According to GGA-PBE, ordered Ni2Ge0.5Si0.5 (space group No. 187) has a mean atomic volume of 11.5 Å³ per atom.

According to MACE-MPA-0 (machine-learned potential), KLaZr2O6 (space group P4/mmm) has a C44 of 61.68 GPa, a VRH Poisson's ratio of 0.292, a polycrystalline longitudinal sound velocity of 7.196 km s⁻¹, a transverse sound velocity vt of the polycrystalline aggregate of 3.902 km s⁻¹ and a Debye temperature from elastic constants of 531.1 K.

According to r²SCAN, W3MoGeSi7 (space group Cm) has a formation energy from the elements of -0.28 eV atom⁻¹.

According to DFT-LDA, WVS2Te2 (space group No. 156) (remark: doubtful: it includes the strain energy of another functional's geometry) has a formation energy from the elements of -0.59 eV atom⁻¹.

At the GGA-PBEsol level, Mg3SeTe2 (space group No. 44) shows a mean atomic volume of 30.8 Å³ per atom.

According to GGA-PBEsol, ZnTe (zinc telluride) has a Voigt–Reuss–Hill shear modulus of 24.46 GPa, a Young's modulus E in the Hill approximation of 63.22 GPa, a C11 of 71.98 GPa, a C12 of 40.24 GPa and a C44 of 32.68 GPa. As measured, it has a shear modulus of 23.5 GPa, a Young's modulus of 61.1 GPa, a C11 of 71.3 GPa (cubic), a C12 of 40.7 GPa (300 K) and a C44 of 30.8 GPa (cubic).

At the MACE-MPA-0 (machine-learned potential) level, moncheite (platinum ditelluride) (-0.5% biaxial strain in the (10-10) plane) shows a mean atomic volume of 25.9 Å³ per atom. Experiment gives unstrained PtTe2 (P-3m1) a volume of 24.43 Å³/atom (diffraction).

At the GW (G0W0@PBE) level, cubic strontium titanium oxide (space group No. 221) (-0.75% biaxial strain in the (111) plane) shows a calculated direct band gap of 3.653 eV. In experiments on unstrained SrTiO3 (Pm-3m), the smallest direct gap is 3.85 eV (spectroscopic ellipsometry at room temperature).

According to r²SCAN, Pt2Pd2GeSi3 (space group No. 6) (-2.4% uniaxial strain along [100]) has an electronic DOS in a window of about ±0.2 eV centered on the Fermi energy of 0.254 states/eV per atom, an energy relative to the unstrained structure of 5.384 meV atom⁻¹ and a σ_uniaxial (tensile > 0) of -4.951 GPa.

According to GGA-PBE, Hf2As2S (space group No. 164) has a formation energy from the elements of -0.76 eV atom⁻¹.

At the DFT-LDA level, ordered Ge0.75Si0.25 (space group No. 164) (-1% biaxial strain in the (11-20) plane) shows a mean atomic volume of 21.3 Å³ per atom.

At the GGA-PBE level, CrNbSe2O10 (space group No. 75) (remark: doubtful: it includes the strain energy of another functional's geometry) shows a formation energy from the elements of -1.20 eV atom⁻¹.

At the GGA-PBE level, TiNbSi2 (space group No. 65) (-2.4% biaxial strain in the (001) plane) shows an electronic DOS in a window of about ±0.2 eV centered on the Fermi energy of 0.548 states/eV per atom, an energy relative to the unstrained structure of 10.60 meV atom⁻¹ and a ⟨σ∥⟩ (tension positive) of -4.430 GPa.

At the HSE06@PBE level, Mg4HfSnSi2N8 (space group No. 1) (on the lattice of Mg4SnGeSi2N8) shows a calculated direct band gap of 4.495 eV.

At the GGA-PBE level, Ga6AsN5 (space group No. 157) (+1.6% biaxial strain in the (0001) plane) shows a mean atomic volume of 13.7 Å³ per atom.

At the rSCAN level, cubic BaTiO3 (space group Pm-3m) shows a calculated energy band gap of 2.11 eV. When it is measured, the band gap is 3.41 eV (thermal gap from high-temperature equilibrium conductivity (above 600 C), conductivity minimum vs PO2).